DFT results

Calculations on ordered CeCl1.5Br1.5 [Pm] with PET-OMat-S (machine-learned potential) (remark: without LO-TO splitting) yield a highest optical phonon frequency at Γ of 201 cm^-1.
Calculations on Al1 O6 Sc3 [Cm] with DFT-PBE yield a theoretical bandgap energy of 3.7 eV.
With MACE-MPA-0 (machine-learned potential), we obtain for AgGaS2 [R3m] a cell volume per atom of 20 Å³/atom. In experiments on AgGaS2 (I-42d), the volume is 21.15 Å³/atom (diffraction).
With DFT (r2SCAN), we obtain for B2 Ir3 La1 [P6/mmm] a crystal density of 14.64 g/cm3, a lattice parameter a of 5.574 Å, a lattice parameter c of 3.108 Å and an avg. NN distance at the Ir site (4 neighbors) of 2.237 Å. Measurements on it find a = 5.546, c = 3.115 Å (300 K, powder XRD).